Simulation summary

Q: What does SevenNet-0 (machine-learned potential) give for copper on the magnesium site in MgGa₂O₄ (#141) (1 in 4)?
A: The ΔE_sub is 4.79 eV.

Q: What does GGA-PBE give for a neutral tellurium vacancy in HfTeS₂ (#11) (32-atom cell)?
A: The average DOS within approximately ±0.4 eV of the Fermi level is 0.055 states/eV per atom.

Task: estimate the GGA-PBEsol result for the (110) surface of B1 CaTe (11.1 Å film).
Answer: E_vac − E_VBM 4.20 eV

Task: estimate the r²SCAN result for H₆AlO₄Cl (#15).
Answer: calculated largest gap near E_F 5.864 eV and calculated occupied-unoccupied gap 5.864 eV

In the lab, YTaO4 (P2/c) shows a = 5.295, b = 5.46, c = 5.108 Å (M' monoclinic, 300 K, P2/a setting, powder XRD, on the paper's own axes). In the lab, YTaO4 (M' monoclinic, P2/c) shows a density of 7.55 g/cm³ (lightly doped phosphor).
Task: estimate the GGA-PBEsol result for M'-YTaO₄ (#13).
Answer: volumetric mass density 7.630 g/cm3, average nearest-neighbor distance ⟨d_NN⟩ 1.978 Å, lattice parameter along the a axis 5.105 Å, lattice parameter b 5.422 Å, unit cell dimension c 5.287 Å and lattice parameter β (conventional cell) 96.73 degrees

Q: What does HSE06@PBE give for GeSi2O6 (C2)?
A: The calculated largest gap near E_F is 6.689 eV and the calculated occupied-unoccupied gap is 6.689 eV.

Q: What does HSE give for a 2D sheet of Zr₂S₃Se?
A: The E_vac − E_VBM is 6.53 eV.

Q: What does PBE0@PBE give for the (001) surface of scheelite ZrGeO₄ (8.0 Å film)?
A: The EA is 2.93 eV.

Q: What does GGA-PBEsol give for P substituting for Si (site 2 of 11) in Ge3Si11 (Cm) (1 in 22)?
A: The lattice parameter along the a axis is 27.53 Å, the lattice parameter b is 3.880 Å, the unit cell dimension c is 5.444 Å, the mean dopant–neighbour distance over the 4 closest atoms is 2.338 Å and the change in cell volume per atom is -0.919 %.

Task: estimate the r²SCAN+SOC result for Th2Al (I4/mcm).
Answer: average DOS within approximately ±0.2 eV of the Fermi level 0.859 states/eV per atom

Task: estimate the GGA-PBEsol result for the neutral rubidium self-interstitial in rock-salt RbCl (#225) (32-atom cell) (remark: doubtful: the moment doesn't fit the electron count, so bands are partly filled on this k-mesh).
Answer: total spin moment per cell 0.750 Bohr magnetons and largest local spin magnetic moment μ_spin 0.009 Bohr magnetons

Task: estimate the HSE result for silicon on the arsenic site in In₃P₂As (#44) (11.1% Si).
Answer: calculated largest gap near E_F 0.689 eV, calculated occupied-unoccupied gap 0.000 eV and largest local spin magnetic moment μ_spin 0.095 Bohr magnetons

Task: estimate the PET-OMat-S (machine-learned potential) result for hafnium on the vanadium site in Sc₂VN₃ (#164) (1 in 4).
Answer: ΔE_sub -1.90 eV

Q: What does MS2 give for the (100) surface of Ga₄AlP₄As (#44) (3.9 Å film)?
A: The EA is 3.66 eV.

In experiments on WS2 (R3m), the band gap is 2.56 eV (film, 1 layer, UPS and inverse photoemission).
Q: What does PBE0 give for a 2D sheet of rhombohedral WS₂ (3 layers)?
A: The calculated band gap is 2.34 eV.

Task: estimate the PET-OMAD-S (machine-learned potential) result for Sc₄AlInN₆ (#65).
Answer: K_0 193 GPa

Q: What does RPBE give for a neutral carbon vacancy in WTiCAl (#160) (28-atom cell)?
A: The average DOS within approximately ±0.4 eV of the Fermi level is 0.630 states/eV per atom.

Task: estimate the BLYP result for Al₃N₂P (#156).
Answer: average DOS within approximately ±0.4 eV of the Fermi level 0.039 states/eV per atom

Task: estimate the HSE06@PBE result for the (100) surface of Ga₂Al₂P₃Cl₃ (#5) (20.5 Å film).
Answer: calculated band gap 1.95 eV

Task: estimate the GGA-PBE result for LaYRe₄Si₂C₂ (#38).
Answer: average DOS within approximately ±0.4 eV of the Fermi level 0.525 states/eV per atom

Task: estimate the LDA result for the (010) surface of ZrMoIr₂Si₂ (#26) (7.2 Å film) (remark: doubtful: it includes the strain energy of another functional's geometry).
Answer: E_surf 2.95 J m-2

Q: What does r²SCAN give for a neutral titanium vacancy in pyrochlore La₂Ti₂O₇ (44-atom cell)?
A: The total spin moment per cell is 4 Bohr magnetons and the largest local spin magnetic moment μ_spin is 0.636 Bohr magnetons.

When Ga2O3 (C2/m) is measured, the electron affinity is 4 eV (approximate).
Q: What does PBEsol+D3 give for the (0001) surface of corundum-type Ga₂O₃ (9.0 Å film)?
A: The EA is 3.89 eV.

Q: What does GGA-PBEsol give for nitrogen on the carbon site in Nb₂C (#164) (under -1% of biaxial strain in the (0001) plane, 25% N)?
A: The average DOS within approximately ±0.4 eV of the Fermi level is 0.444 states/eV per atom.

Task: estimate the GGA-PBE result for the (010) surface of PdNiSi₂ (#11) (6.8 Å film).
Answer: E_surf 1.51 J m-2

Q: What does r²SCAN+rVV10 give for MgCdTe2 (R3m)?
A: The calculated largest gap near E_F is 1.866 eV and the calculated occupied-unoccupied gap is 1.866 eV.

Task: estimate the GGA-PBE result for boron on the carbon site in GeSiCSn (#156) (11.1% B).
Answer: lattice parameter along the a axis 3.743 Å, unit cell dimension c 6.290 Å, average distance from the dopant site to its nearest neighbor 1.998 Å and change in cell volume per atom 0.392 %

Task: estimate the rev-vdW-DF2 result for a 2D sheet of GeBiSbTe₄ (#160) (2 layers).
Answer: average nearest-neighbor distance ⟨d_NN⟩ 3.006 Å, out-of-plane distance between the outermost atoms 25.12 Å and mean interlayer distance 13.89 Å

Task: estimate the PET-OMat-S (machine-learned potential) result for the (11-20) surface of TaSi₂C₃ (#156) (4.7 Å film).
Answer: E_surf 2.16 J m-2

Q: What does GGA-PBEsol give for a neutral platinum vacancy in PtInGa (#216) (24-atom cell)?
A: The average DOS within approximately ±0.4 eV of the Fermi level is 0.441 states/eV per atom.

Task: estimate the RPBE result for the (110) surface of ZrTiS₂ (#99) (7.4 Å film).
Answer: E_vac − E_F 2.98 eV

Q: What does GGA-PBE give for the (100) surface of HfTiC (#65) (10.6 Å film)?
A: The average nearest-neighbor distance ⟨d_NN⟩ is 2.162 Å, the film thickness t from the outermost nuclear positions is 9.654 Å and the minimum nearest-neighbour distance is 2.056 Å.